DFT-PBEsol run on rhombohedral Nb₂Ta₂C₃ (R3m, no. 160), 4/4 SL finished: cell volume per atom = 12.2 Å^3/atom
DFT-r2SCAN run on cubic AlCo₂Ta (Fm3̄m, no. 225) finished: cell volume per atom = 13.0 Å^3/atom
PET-MAD-S 1.6 (machine-learned potential) run on tetragonal TiTaSi (P4/nbm, no. 125), 2/2 SL finished: cell volume per atom = 15.8 Å^3/atom
DFT-r2SCAN run on tetragonal InPtSi (P4/nmm, no. 129) finished: cell volume per atom = 18.7 Å^3/atom
DFT-r2SCAN run on monoclinic Sn₂Cu₂Ca (C2/m, no. 12) finished: cell volume per atom = 21.1 Å^3/atom
PET-OMat-S (machine-learned potential) run on CoPdB2 (Pmc21), 1 + 1 superlattice finished: cell volume per atom = 9.2 Å^3/atom
MS-B86bl run on orthorhombic BiHfSb (Pma2, no. 28), 2/2 SL finished: cell volume per atom = 25.3 Å^3/atom
DFT-r2SCAN run on cubic CaGeO₃ perovskite (Pm3̄m, no. 221) finished: cell volume per atom = 10.4 Å^3/atom; vs observed: CaGeO3 (Pnma): volume = 10.32 Å³/atom (diffraction)
BEEF-vdW run on antiperovskite SnBa₃O (Pm3̄m, no. 221) finished: cell volume per atom = 33.4 Å^3/atom; vs observed: volume = 32.34 Å³/atom (diffraction)
PET-OMat-S (machine-learned potential) run on trigonal SnNi₆Sb (P3̄m1, no. 164), 2/2 SL finished: cell volume per atom = 12.9 Å^3/atom
r²SCAN+D3(BJ)-ATM run on ZrNb2Cd (P42/mmc) finished: cell volume per atom = 19.3 Å^3/atom
DFT-HSE06 run on monoclinic TiGeO₄ (P2₁, no. 4), 2/2 SL finished: cell volume per atom = 19.8 Å^3/atom
r²SCAN+D3(BJ) run on rhombohedral CdCN₂ (R3̄m, no. 166) finished: cell volume per atom = 13.2 Å^3/atom; vs observed: volume = 13.10 Å³/atom (diffraction)
TM run on tetragonal ZnMgC (P4/mmm, no. 123), 2/2 SL finished: cell volume per atom = 12.1 Å^3/atom
HSE03 run on orthorhombic GaHg₃Ba₄ (Pmm2, no. 25) finished: cell volume per atom = 38.3 Å^3/atom
MACE-MPA-0 (machine-learned potential) run on tetragonal CuAlPt₂W₂ (P4mm, no. 99), 1/1 SL finished: cell volume per atom = 14.7 Å^3/atom
DFT-PBEsol run on tetragonal PbCaP₂ (I4̄2d, no. 122) (remark: doubtful: it relaxed to a cell whose proportions differ from the given one's by over 8%) finished: cell volume per atom = 27.8 Å^3/atom
DFT-r2SCAN run on cubic perovskite AlYO₃ (Pm3̄m, no. 221) finished: cell volume per atom = 10.0 Å^3/atom; vs observed: AlYO3 (P63/mmc): volume = 12.34 Å³/atom (diffraction)
DFT-r2SCAN run on tetragonal WTaN (P4/nmm, no. 129) finished: cell volume per atom = 12.5 Å^3/atom
DFT-PBEsol run on monoclinic BiKSTe (P2₁/m, no. 11) finished: cell volume per atom = 31.0 Å^3/atom
PET-MAD-S 1.6 (machine-learned potential) run on trigonal Cu₃YAsP (P3̄m1, no. 164), 2/2 SL finished: cell volume per atom = 15.5 Å^3/atom
rev-vdW-DF2 run on monoclinic PtZrSSe₃ (Cm, no. 8) finished: cell volume per atom = 22.5 Å^3/atom
PET-OMAD-S (machine-learned potential) run on trigonal K₂RbCs₃As₂ (P3m1, no. 156) finished: cell volume per atom = 41.6 Å^3/atom
PET-OMAD-S (machine-learned potential) run on trigonal RuPd (P3̄m1, no. 164), 4/4 SL finished: cell volume per atom = 13.9 Å^3/atom
PET-OMAD-S (machine-learned potential) run on HfNbCSe (P-6m2) finished: cell volume per atom = 14.8 Å^3/atom
DFT (LDA) run on hexagonal HgAgHf₄N₂ (P6̄m2, no. 187), 1/1 SL finished: cell volume per atom = 15.4 Å^3/atom
MEAM (force field) run on orthorhombic NiFeMn₂ (Cmmm, no. 65) finished: cell volume per atom = 11.9 Å^3/atom
DFT-r2SCAN run on tetragonal Al₂CuLiSe₂S₂ (P4̄, no. 81), 2/2 SL finished: cell volume per atom = 20.5 Å^3/atom
DFT-r2SCAN run on cubic SrSiO₃ (Pm3̄m, no. 221) finished: cell volume per atom = 9.8 Å^3/atom; vs observed: SrSiO3 (C2/c): volume = 14.92 Å³/atom (293 K, diffraction)
DFT-PBEsol run on tetragonal Pt₄IrCoMn₂ (P4/mmm, no. 123), 1/1 SL finished: cell volume per atom = 13.7 Å^3/atom
BEEF-vdW run on tetragonal AuSc₂Hf (P4/mmm, no. 123) finished: cell volume per atom = 21.6 Å^3/atom
DFT-r2SCAN run on orthorhombic Al₁₀IrCu (Pmmm, no. 47), 1/1 SL finished: cell volume per atom = 15.1 Å^3/atom